At the PBEsol level, CdHg5S6 in P1 shows a mh* (harmonic average over directions) of 1.823 m₀.
At the r2SCAN level, SrPbZr2O6 in P4/mmm (remark: doubtful) shows a conduction-band effective mass of 0.81 m₀.
At the BLYP level, an isolated sheet of indium oxychloride shows an electron affinity (EA) of 5.15 eV.
According to PET-OMat-S+D3(BJ) (machine-learned potential), TaNbP2 in Imm2 (+2% biaxial strain in the (100) plane) (remark: without LO-TO splitting) has a highest-frequency Γ mode without LO–TO splitting of 387 cm^-1.
At the PET-MAD-S 1.6 (machine-learned potential) level, α-GeTe in R3m shows an elastic stiffness c44 of 31.59 GPa, a polycrystalline Poisson's ratio ν (Hill average) of 0.189, a vL (polycrystal) of 3.260 km/s, a polycrystalline transverse sound velocity of 2.018 km/s and an elastic Debye temperature θD of 218.6 K. As measured, it has a Poisson's ratio of 0.27 (resonant ultrasound spectroscopy at room temperature), a longitudinal speed of sound of 3.3 km/s (polycrystal, resonant ultrasound spectroscopy), a transverse speed of sound of 1.959 km/s (rhombohedral, ceramic, 300 K, ultrasonic flaw detector) and a Debye temperature of 166 K (calorimetric, from liquid-helium-range heat capacity).
At the r2SCAN level, 4H-silicon carbide (-1.2% biaxial strain in the (0001) plane) shows a conduction-band effective mass of 0.34 m₀. In the lab, unstrained SiC (4H, P63mc) shows an electron mass of 0.4 m_e (per valley with 3 valleys, used for Richardson constant on (0001)).
According to PBEsol, manganese arsenide in Pnma (-1% biaxial strain in the (001) plane) has an average DOS within approximately ±0.2 eV of the Fermi level of 0.532 states/eV per atom, a DOS spin polarization near EF of -43.20 %, a largest on-site spin moment of 1.630 μ_B, an energy difference ΔE with respect to the unstrained lattice of 2.124 meV/atom and a direction-averaged in-plane stress σip (positive for tension) of -2.674 GPa. When unstrained MnAs (P63/mmc) is measured, the ordered moment is 3.3 μB (for Mn, at 4 K, by neutron diffraction).
At the AM05 level, Al4P3As in P-4m2 shows a bulk modulus B0 of 80 GPa.
At the PET-OMat-S+D3(BJ) (machine-learned potential) level, Sn5S3Se7 in Cm (+0.8% biaxial strain in the (010) plane) shows an energy difference ΔE with respect to the unstrained lattice of 0.689 meV/atom and a direction-averaged in-plane stress σip (positive for tension) of 0.579 GPa.
At the PBEsol level, CdN2 in Pna21 shows a mean atomic volume of 11.9 A^3/atom.
According to PBE, MnFePtPd in Pmmm (remark: not the ground state) has a formation enthalpy of -0.15 eV/atom.
According to MACE-MPA-0 (machine-learned potential), AuCr2CoO4 in C2/m has a lowest ω_opt(Γ) (< 0 if imaginary) of 61.08 cm^-1.
According to PBEsol, Fe2TeSe in P-6m2 (at 3 GPa) has an average DOS within approximately ±0.4 eV of the Fermi level of 1.178 states/eV per atom, a DOS spin polarization near EF of -31.41 % and a largest on-site spin moment of 2.731 μ_B.
At the PBEsol level, GaAlNP in R3m shows a bulk modulus B0 of 116 GPa.
According to BLYP, Pb2TiSnO6 in Fm-3m has a computed band-gap energy of 2.18 eV.
According to SevenNet-0 (machine-learned potential), HfZrGe2O8 in C222 has a lowest ω_opt(Γ) (< 0 if imaginary) of 66.29 cm^-1.
According to MACE-MPA-0 (machine-learned potential), FePt2Au in P4/mmm (remark: not the ground state; without LO-TO splitting) has a highest-frequency Γ mode without LO–TO splitting of 170 cm^-1.
At the PBEsol+U level, Ti4In2CO in P-3m1 (-1% biaxial strain in the (0001) plane) shows a computed band-gap energy of 0.00 eV.
At the optB86b-vdW level, Heusler Ni2MnIn (-2.4% biaxial strain in the (001) plane, other dimensions held) shows an average DOS within approximately ±0.2 eV of the Fermi level of 0.672 states/eV per atom, a mean Fermi speed of 4.527 10⁵ m/s, a DOS spin polarization near EF of -33.65 % and a largest on-site spin moment of 3.427 μ_B. Measurements on unstrained Ni2MnIn (Fm-3m) find an ordered moment of 3.7 μB (for Mn, 15 K, XMCD).
According to r2SCANh, Li2TaPO6 in R-3 has a computed minimum direct band gap of 5.198 eV.
At the PBE level, InAgSi2O6 in I-42m (at 12 GPa) shows a mean atomic volume of 9.1 A^3/atom.
At the PET-OMAD-S (machine-learned potential) level, Cu3TaSe3S in R3m (+1.5% biaxial strain in the (11-20) plane, other dimensions held) shows an energy difference ΔE with respect to the unstrained lattice of 2.661 meV/atom and a direction-averaged in-plane stress σip (positive for tension) of 1.272 GPa.
According to PBEsol, TaSi2C3 in P3m1 (-0.5% biaxial strain in the (0001) plane) has a mean atomic volume of 11.5 A^3/atom.
According to RPBE, V2SSe2 in P-3m1 has an average DOS within approximately ±0.2 eV of the Fermi level of 0.658 states/eV per atom, a DOS spin polarization near EF of 99.83 % and a largest on-site spin moment of 1.843 μ_B.